According to revTPSS, rutile tungsten dioxide has a density of states within about 0.2 eV of the Fermi level of 0.243 states/eV per atom.
Experiment gives ZrO2 (monoclinic, P21/c) a formation enthalpy of -1100 kJ/mol (298 K). At the revPBE level, cubic zirconia (Fm-3m) (remark: doubtful: it includes the strain energy of another functional's geometry) shows a formation energy of -3.16 eV per atom.
According to PBE, In3AsSb2 (P3m1) (remark: doubtful) has a density of states within about 0.2 eV of the Fermi level of 0.036 states/eV per atom.
According to LDA, hexagonal ordered W0.5Mo0.5Co3 (P-6m2) (+1% (0001) biaxial strain) has a net magnetic moment of 0.10 μB per atom.
According to PBE, tetragonal CuCo2Pd (P4mm) has a density of 9.647 g/cm³, a mean distance to the nearest neighbour of 2.507 Å, a lattice constant a of 2.650 Å, a lattice constant c of 7.055 Å and a mean distance from the Cu site to its 13 nearest neighbours of 2.674 Å.
According to PBE, MnFe2Co9 (P4/mmm) has a net magnetic moment of 1.75 μB per atom.
At the PBE level, cubic Mn4P (Pm-3m) (remark: not the ground state) shows a lowest optical phonon at the zone centre (negative if imaginary) of -122.7 cm⁻¹.
At the PBE level, Ga2AlBAs4 (Pm) shows a hole mass (harmonic mean over directions) of 0.123 m_e.
In the lab, AgInSe2 (chalcopyrite, I-42d) shows a bulk modulus of 42 GPa. At the PBEsol level, CuAu-ordered silver indium selenide shows a bulk modulus of 55 GPa.
At the LDA level, trigonal In2AlGaSSe3 (P3m1) (+0.8% [1-100] uniaxial strain) shows a mean electron effective mass of 0.11 electron masses.
According to PET-OMAD-S (machine-learned potential), tetragonal Mg2HgSeTe2 (I-4m2) has a lowest optical phonon at the zone centre (negative if imaginary) of 22.54 cm⁻¹.
According to rev-vdW-DF2, β-H2NiO2 (pressure: 0.5 GPa) has a lowest optical phonon at the zone centre (negative if imaginary) of 317.2 cm⁻¹.
In experiments on Pt3Mn (Pm-3m), the volume is 14.80 Å³/atom (diffraction). According to PBEsol, Cu3Au-type Pt3Mn (spin-unpolarized) has a volume of 13.9 Å³ per atom.
According to PBE, L12 Ni3Ge has a volume of 11.5 Å³ per atom.
Experimentally, PbTiO3 (P4mm) has a volume of 12.62 Å³/atom (298 K, diffraction). According to PBEsol, orthorhombic lead titanate (PbTiO3) (Amm2) has a volume of 12.3 Å³ per atom.
At the WC level, CsRbCl2 (P-3m1) (+2% biaxial strain in the (0001) plane) shows a calculated band gap of 4.96 eV.
According to r²SCAN, Sn2Ge2SeTe3 (Cm) has a calculated band gap of 0.55 eV.
In experiments on unstrained CrTe (P63/mmc), the saturation moment per atom is 1.2 μB (extrapolated to 0 K). At the PBEsol level, NiAs-type chromium monotelluride (-2% (0001) biaxial strain) shows a net magnetic moment of 1.66 μB per atom.
According to rev-vdW-DF2, trigonal Sn2Si4C5Ge (P3m1) (+1% (0001) biaxial strain) has a lattice constant a of 3.205 Å, a lattice constant c of 19.16 Å, a density of 4.700 g/cm³, a mean distance to the nearest neighbour of 2.000 Å, a shortest distance from Sn to its first shell of neighbours of 2.076 Å and a longest distance from Sn to its first shell of neighbours of 2.287 Å.
At the MACE-MPA-0 (machine-learned potential) level, Pt2CdCoO4 (P2/m) shows a shear modulus (Hill average) of 53.51 GPa and a Young's modulus (Hill average) of 141.1 GPa.
According to PBEsol, cubic CsOs2O6 (Fd-3m) ((001) in-plane biaxial strain of +3%, no out-of-plane cell relaxation) has a density of states within about 0.4 eV of the Fermi level of 0.644 states/eV per atom, an energy relative to the unstrained cell of 24.94 meV/atom and a mean in-plane stress, positive in tension of 8.919 GPa.
As measured, CdGeAs2 (I-42d) has a highest zone-centre phonon of 273.7 cm⁻¹ (room-temperature micro-Raman). According to SevenNet-l3i5+D3(BJ) (machine-learned potential), chalcopyrite CdGeAs2 (I-42d) (remark: without LO-TO splitting) has a highest zone-center phonon frequency of 243 cm⁻¹.
According to HSE06@PBE, trigonal Cs2PdC2 (P-3m1) has a calculated smallest direct gap of 2.745 eV.
According to GFN1-xTB (tight binding), Al3PAs2 (Imm2) (+2% uniaxial strain along [010]) has a volume of 21.7 Å³ per atom.
According to RPBE, Si2CO6 (C2) (at 8 GPa) has a calculated band gap of 7.07 eV.
According to PBE, hexagonal Ti6GaPb (P-6m2) (+2% [11-20] uniaxial strain) has an energy relative to the unstrained cell of 1.258 meV/atom and a uniaxial stress, positive in tension of 1.214 GPa.
In experiments on LiGaO2 (Pna21), a = 5.395, b = 6.367, c = 5.005 Å (diffraction, on the paper's own axes). In experiments on unstrained LiGaO2 (orthorhombic, class 2mm, Pna21), the density is 4.19 g/cm³. At the PBEsol level, β-lithium gallate (-0.5% [010] uniaxial strain) shows a lattice constant a of 5.410 Å, a lattice constant b of 6.338 Å, a lattice constant c of 5.022 Å, a density of 4.191 g/cm³, a mean distance to the nearest neighbour of 1.878 Å and a shortest distance from O to its first shell of neighbours of 1.850 Å.
At the PBE+D3(BJ) level, trigonal VSnSe4 (P-3m1) (-0.75% [11-20] uniaxial strain) shows a net magnetic moment of 0.18 μB per atom.
At the PBEsol level, L10 PtZn shows a density of states within about 0.2 eV of the Fermi level of 0.215 states/eV per atom and a mean Fermi velocity of 11.38 10⁵ m/s.
According to LDA, hexagonal ordered W0.25Mo0.75S2 (P-6m2) (remark: doubtful: it includes the strain energy of another functional's geometry) has a formation energy of -1.07 eV per atom.
In experiments on RuO2 (Pa-3), the C44 is 144 GPa (cubic Pa-3, Brillouin scattering). At the r²SCAN level, cubic ruthenium dioxide (RuO2) (Pa-3) shows a density of states within about 0.4 eV of the Fermi level of 0.465 states/eV per atom, a shear modulus (Hill average) of 165.2 GPa, a Young's modulus (Hill average) of 421.3 GPa, an elastic constant C11 of 508.9 GPa, an elastic constant C12 of 213.4 GPa and an elastic constant C44 of 178.0 GPa.
At the PET-OMat-S (machine-learned potential) level, monoclinic PtPdGeSi (Pm) shows a volume of 16.0 Å³ per atom.